DFT (r2SCAN) predicts that the Nb-Mn-Zn compound NbMnZn (P-62m) has a density of 7.65 g/cm³, a cohesive energy of 3.71 eV/atom and a states at Fermi level of 0.504 per eV per atom.
the RPA on the volume (on PBEsol's orbitals) predicts that SrCaNCl (R-3m) has a volume by the RPA of 20.88 Å³ per atom.
r2SCAN+D4 predicts that CdF2·2H2O (C2/m) has a volume of 10 Å³/atom.
r2SCAN+rVV10 predicts that the lithium platinum sulfide Li2PtS2 (Immm) has a density of 5.04 g/cm³, an energy above competing phases of 137 meV/atom and a cohesive energy of 4.08 eV/atom.
DD-r2SCANH with spin-orbit coupling gives the cesium rubidium chloride Cs2RbCl3 (P4/mmm) an excess of the least direct gap over the band gap by DD-r2SCANH of 0.00 eV.
r2SCAN+rVV10 predicts that Ba2AsI2 (C2/m) has a theoretical least direct gap of 0.92 eV.
DFT (PBE) gives Na3BO3 (P63/m) a formation energy of -1.9 eV/atom.
hybrid DFT (HSE06) gives SrAl2Se4 (Ama2) a theoretical band gap of 3.9 eV.
DFT (PBE) gives the Ba-Au compound BaAu (Pnma) a formation energy of -0.7 eV/atom.
DFT (r2SCAN) predicts that the barium cobalt aluminum silicide BaCo2Al6Si3 (P6/mmm) has a volume of 17 Å³/atom.
hybrid DFT (HSE06) gives Be3H4F2 (C2) a volume of 9 Å³/atom.
r2SCAN+U gives the iron niobium fluoride FeNbF6 (P-1) a volume of 14 Å³/atom. Experimentally, FeNbF6 (P-1) has a volume of 14.43 Å³/atom (diffraction).